Crystal  Space group  System  Theory  Remark  Result  experiment
2H-SnS₂  P-3m1  2D sheet, 2-layer stack  GLLB-SC  doubtful: differences from other cells or methods may come from unequal k-meshes, smearings or other settings  hole mass (harmonic mean over directions) 0.485 m_e  -
YLaO₂I₂  Imma  -  r2SCAN+rVV10  -  shear modulus (Hill average) 23.38 GPa; Young's modulus (Hill average) 57.12 GPa; highest zone-centre vibration of the computed cell 554.9 cm⁻¹; energy of mixing from LaOI and YOI in the P4/nmm structure 12.20 meV/atom; Poisson's ratio (Hill average) 0.222  -
FeNi  C2/m  (100)-oriented surface, 4.1 Å slab  PBE  -  density of states within about 0.2 eV of the Fermi level 1.167 states/eV per atom; spin polarisation near the Fermi level -70.32 %  -
SnZnTe2  R3m  sheet, 2 layers  HSE06@PBE  doubtful  electron affinity 4.99 eV  -
Cu₂Pt  I4/mmm  (100)-oriented surface, 4.1 Å slab  PBEsol  doubtful: the cell's symmetry or starting geometry may have kept it from a lower structure  work function 5.01 eV  -
WVSi₄  Cmmm  (010)-oriented surface, 15.6 Å slab  PBEsol  -  work function 4.36 eV  -
WN  P6₃/mmc  (10-10)-oriented surface, 9.8 Å slab  PBE  -  density of states within about 0.2 eV of the Fermi level 0.296 states/eV per atom  -
yuanjiangite (SnAu)  -  (10-10)-oriented surface, 15.0 Å slab  PBEsol  -  surface energy 0.69 J/m²  -
NiSi  Pmmn  (100) surface, 10.4 Å film  PBEsol  -  density of states within about 0.2 eV of the Fermi level 0.379 states/eV per atom  -
Pt2GeSi  Pmma  neutral Ge vacancy, 32-atom cell, from the pure elements  r2SCAN  doubtful: it includes the strain energy of another functional's geometry  formation energy 0.28 eV  -
cassiterite (SnO₂)  -  (001)-oriented surface, 6.4 Å slab  rigid-ion Morse (force field)  -  surface energy 2.42 J/m²  -
Mo  Im-3m  (110)-oriented surface, 4.5 Å slab  PBE  -  density of states within about 0.2 eV of the Fermi level 1.076 states/eV per atom  -
ZnCdO₂  P3m1  (11-20)-oriented surface, 6.8 Å slab  HSE03  -  calculated smallest direct gap 2.074 eV  -
BN  P-6m2  -  HSE06  -  calculated smallest direct gap 5.807 eV  BN (hexagonal layered, P63/mmc): smallest direct gap = 6.36 eV (film, 300 K, photocurrent excitation spectroscopy)
InSb3SeTe5  Pm  sheet, 1 layer  PBE+D3(BJ)  -  mean distance to the nearest neighbour 2.943 Å; height between the outermost atoms 7.215 Å; lattice constant a 4.192 Å; lattice constant b 7.233 Å  -
Al₆Co₂RhRu₃  P2/m  (100)-oriented surface, 12.4 Å slab  r2SCAN  doubtful: it includes the strain energy of another functional's geometry  surface energy 2.54 J/m²  -
Al₅Co₂  C2/m  (100)-oriented surface, 12.6 Å slab  optB88-vdW  -  work function 4.48 eV  -
AlIn₂P₃  P-3m1  (10-10)-oriented surface, 6.5 Å slab  CHGNet 0.3.0 (machine-learned potential)  -  surface energy 0.11 J/m²  -
FeB₄  Pnnm  (010)-oriented surface, 10.5 Å slab  PBEsol  doubtful  mean distance to the nearest neighbour 1.740 Å; distance between the film's outermost nuclei 9.943 Å; shortest distance between two atoms 1.631 Å  -
SnSi₃C₄  R3m  Ge-for-Sn substitution (Ge_Sn), site fraction 1/4  PBE  -  lattice constant a 3.205 Å; lattice constant c 31.54 Å; mean distance from the doped site to its 4 nearest neighbours 1.976 Å; change in volume per atom -2.018 %  -
Mo₃TaS₈  P-6m2  N-for-S substitution (N_S) (site 4 of 4), doped with 12.5% nitrogen  rev-vdW-DF2  -  density of states within about 0.4 eV of the Fermi level 0.078 states/eV per atom  -
NbTaSi₂C₄  P3m1  In-for-Si substitution (In_Si) (site 1 of 2), site fraction 1/8  PBEsol  -  substitution energy 1.88 eV  -
BiTlSeTe  R3m  (11-20)-oriented surface, 8.7 Å slab  PET-OMat-S (machine-learned potential)  -  surface energy 0.22 J/m²  -
GeSb2S2Te2  R3m  -  rVV10  -  electron effective mass 0.20 electron masses  -
ZrHf₂Se₆  P-3m1  Bi-for-Zr substitution (Bi_Zr), site fraction 1/4  PBE  doubtful  net spin moment of the cell 0.000 μB; largest spin moment on one atom 0.000 μB  -
orthorhombic RuB₂  -  neutral Ru vacancy (V_Ru), cell size N_atoms = 24  LDA  -  density of states within about 0.4 eV of the Fermi level 0.269 states/eV per atom  -
AgCoGaO3  Pmn21  -  PBE  -  lattice constant a 4.002 Å; lattice constant b 3.383 Å; lattice constant c 10.65 Å; density 6.554 g/cm³; mean distance to the nearest neighbour 2.017 Å; mean distance from Ga to its 5 nearest neighbours 1.970 Å  -
HgPdCs₂I₆  I4/mmm  -  HSE06@PBE  -  calculated widest gap near the Fermi level 1.698 eV; calculated gap between filled and empty levels 1.698 eV  -
Al₄GaSb₅  Imm2  (100)-oriented surface, 6.5 Å slab  PBE+D3(BJ)  -  ionization energy 4.72 eV  -
NiAs-type ZrTe  P63/mmc  Hf substituting for Zr, 1 in 18  revPBE  doubtful: it includes the strain energy of another functional's geometry  substitution energy 0.59 eV  -
AlGaO₃  R32  -  PBE  -  electron effective mass 0.31 electron masses  -
CrB-type NiB  -  (001)-oriented surface, 7.4 Å slab  LDA  -  density of states within about 0.2 eV of the Fermi level 0.324 states/eV per atom  -